First-principles data

Mg2PdGaO6 (R3)
functional: SevenNet-l3i5 (machine-learned potential)
atomic volume: 10.6 Å^3/atom

VReTe4 (Cm), at 4 GPa
functional: r²SCAN+D3(BJ)
atomic volume: 22.9 Å^3/atom

CoNiPd2 (P-6m2)
functional: MACE-MPA-0 (machine-learned potential)
atomic volume: 13.4 Å^3/atom

Zr4Nb5 (P-3m1)
functional: DFT (PBEsol)
atomic volume: 19.3 Å^3/atom

Ta7In (Cmmm)
functional: DFT (r2SCAN)
atomic volume: 18.5 Å^3/atom

Pb4GeSe2Te3 (I4mm)
functional: hybrid DFT (HSE06)
atomic volume: 31.6 Å^3/atom

LiLuCl4 (I41/a), +1.2% biaxial strain in the (100) plane
functional: DFT (PBEsol)
atomic volume: 21.4 Å^3/atom

In2CoNiSn2 (R3m), +0.8% biaxial strain in the (11-20) plane
functional: DFT (PBEsol)
atomic volume: 19.2 Å^3/atom

InGaNAs (Pm)
functional: DFT (r2SCAN)
atomic volume: 18.9 Å^3/atom

Nb2RuTi3 (P63/mmc)
functional: DFT (PBEsol)
atomic volume: 16.3 Å^3/atom

silicon(IV) selenide (SiSe2) (P21/c), -2% uniaxial strain along [010]
functional: hybrid DFT (HSE06)
atomic volume: 27.1 Å^3/atom
experiment: unstrained SiSe2 (Ibam): volume 28.25 Å³/atom (diffraction)

Hg3S2Se (P63mc), +2% biaxial strain in the (0001) plane
functional: MS0
atomic volume: 27.8 Å^3/atom

CsAgAu2Se2 (C2/c)
functional: hybrid DFT (HSE06)
atomic volume: 34.8 Å^3/atom

V4Pt5Pd (P4/mmm)
functional: r²SCAN+SOC
atomic volume: 14.2 Å^3/atom

Ti2Mn2Pt2AlGe (P-4m2)
functional: DFT (PBEsol)
atomic volume: 13.5 Å^3/atom

Ta5V3N8 (Amm2)
functional: MACE-MPA-0 (machine-learned potential)
atomic volume: 9.9 Å^3/atom